B2 NiAl [Pm-3m], -1% uniaxial strain along [110]; WC; DOS near E_F (about ±0.2 eV) 0.421 states/eV per atom; average Fermi velocity 6.953 10⁵ m/s
Cu2CdSnO4 [P-3m1], at 16 GPa; PBE+U+D3(BJ); magnetization M 0.0 μB/atom
CsCl-type ruthenium aluminide, (001)-plane biaxial strain: +1%; PBEsol; crystal density 7.982 g/cm³; ⟨d_NN⟩ 2.587 Å; shortest Al–neighbor distance in the first coordination shell 2.587 Å; longest Al–neighbour distance in the first coordination sphere 2.587 Å; strain along the (001) plane normal -0.962 %; vs experimental value: unstrained RuAl (B2, Pm-3m): density = 7.95 g/cm³
CuAu-ordered In0.5Ga0.5Sb, +2.4% [100] uniaxial strain, lateral dimensions fixed; PBE; ΔE vs. the undeformed cell 4.322 meV/atom; uniaxial stress (tension positive) 1.677 GPa
orthorhombic GdAg6Ge4 [Amm2]; PBE+U; formation energy from the elements 0.0 eV/atom
ZnCl2, sheet; PBEsol; mean 2D Young's modulus 39.19 N/m
cubic CoNiSi [F-43m]; PBE; formation energy from the elements 0.0 eV/atom
hexagonal NiAs (nickel arsenide) [P63/mmc], wurtzite-type initial configuration; PBE; volume 17 A^3/atom; vs experimental value: volume = 14.07 Å³/atom (diffraction)
tetragonal LuNbO4 (lutetium niobate) [P-4m2]; LDA (remark: doubtful); CBM effective mass 0.55 m_e
PSe [P-3m1], +0.75% uniaxial strain along [11-20]; PET-OMat-S+D3(BJ) (machine-learned potential); volume 20 A^3/atom
wurtzite gallium arsenide; PBE; crystal density 5.007 g/cm³; ⟨d_NN⟩ 2.495 Å; unit cell dimension a 4.066 Å; unit-cell edge length c 6.700 Å; minimum nearest-neighbour distance for Ga 2.495 Å; vs experimental value: a = 3.989, c = 6.564 Å (powder); GaAs (zincblende, F-43m): density = 5.316 g/cm³ (300 K)
rutile (titanium dioxide); MACE-MPA-0+D3(BJ) (machine-learned potential); relative energy E_rel (reference: C2/m structure) -0.03 meV/atom